Simulation summary

formula  symmetry  case  functional  volume per atom [Å³ per atom]  lab value
TbGdNi2B8  I4/mmm  -  PBE+U  10.2  -
YFe3  R-3m  ε_[0001] = +1.5%, uniaxial  r2SCAN  15.9  -
Ba2TiPbO6  P4/mmm  at 5 GPa  SevenNet-0 (machine-learned potential)  14.2  -
Ag2FCl  P4/mmm  -  PBEsol  17.3  -
SrSnPb2  P4/mmm  at 1.5 GPa  PBE  30.0  -
Pd  Fm-3m  -  PBE  15.3  volume = 14.71 Å³/atom (diffraction)
HfVO4  P2_1/c  -  PET-OMat-S (machine-learned potential)  11.5  -
YRu3GaBi  P-6m2  -  SevenNet-l3i5 (machine-learned potential)  19.2  -
NaH6TeO6F  R3  -1.6% uniaxial strain along [0001]  PET-OMAD-S (machine-learned potential)  9.4  -
ordered Ge2.5Si0.5N4  Pm  ε_[010] = +2.25%, uniaxial  PBE  12.5  -
K4P3Br3  Cm  at 4.5 GPa  PBE  28.3  -
HfZrO4  Pmmn  -  PBEsol  11.0  -
Pd5NiTe6  P-3m1  ε_[0001] = -2.25%, uniaxial  PBE  21.3  -
InGaNAs  R3m  ε_[11-20] = +1.5%, uniaxial  PBEsol  18.8  -
CrTiHfN3  P3m1  -1% biaxial strain in the (0001) plane  SevenNet-0 (machine-learned potential)  10.2  -
Ti3Si3N8  P-6  -  PBE  12.3  -
La2Sc2SnSi  I4mm  biaxial ε_∥ = +0.5%, (001) plane  PBE  27.9  -
C15 RbBi2  -  -  LDA  34.7  -
CoNi2CuAl4  Pmmm  ε_[001] = +0.75%, uniaxial  PET-OMat-S (machine-learned potential)  12.2  -
SrTiO3 (strontium titanate)  Amm2  -  PET-MAD-S 1.6 (machine-learned potential)  11.9  SrTiO3 (Pm-3m): volume = 11.91 Å³/atom (diffraction)
Al2B2N3P  Amm2  -  PBEsol  9.9  -
karrooite (magnesium dititanate)  Cmcm  biaxial ε_∥ = +2%, (100) plane  rigid-ion Morse (force field)  11.9  unstrained MgTi2O5 (Cmcm): volume = 11.37 Å³/atom (diffraction)
CaLuCrO4  Cmcm  -  PBE+U  12.1  -
ordered Sn0.75Ge0.25O2  R-3  -  PET-OMAD-S+D3(BJ) (machine-learned potential)  10.3  -
ZnSe2O5 (zinc diselenite)  C2/c  -  PBEsol  13.2  -
rock salt calcium selenide  Fm-3m  -  revPBE  27.2  -
AgCrTe2  R3m  -  PET-OMat-S (machine-learned potential)  26.4  -
Cd4Zn2Se3Te3  Cm  -  Stillinger-Weber (force field)  28.9  -
Cs4Ge3S3  Fmm2  -  CHGNet 0.3.0 (machine-learned potential)  36.6  -
R8 silicon  R-3  -  LDA  17.5  Si (Fd-3m): volume = 20.02 Å³/atom (diffraction)
HfNaTeSe  R3m  at 8 GPa  MACE-MPA-0 (machine-learned potential)  22.1  -
CeHf  R-3m  -  TPSS  24.2  -